Computed values

Q: What does DFT-LDA give for cubic tantalum(IV) carbide ((001) plane strained biaxially by +0.8%)?
A: The volume is 11.0 Å3/atom.
Experimentally, unstrained TaC (Fm-3m) has a volume of 11.04 Å³/atom (diffraction).

Q: What does DFT (PBE) give for ordered Sc₀.₅Ga₀.₅N (space group R3̄m)?
A: The volume is 10.7 Å3/atom.

Task: estimate the r2SCAN meta-GGA result for TiSiC₂ (space group P3m1) (under uniaxial strain of +1.5% in the [112̄0] direction) (remark: doubtful: the k-points may have missed a band edge, or a crossing of bands).
Answer: calculated Eg (direct) 1.272 eV

Q: What does B3PW91 give for rock-salt BaSe (space group Fm-3m) (at 8 GPa)?
A: The calculated band gap is 2.83 eV.
In experiments on BaSe (Fm-3m) at ambient pressure, the band gap is 3.6 eV.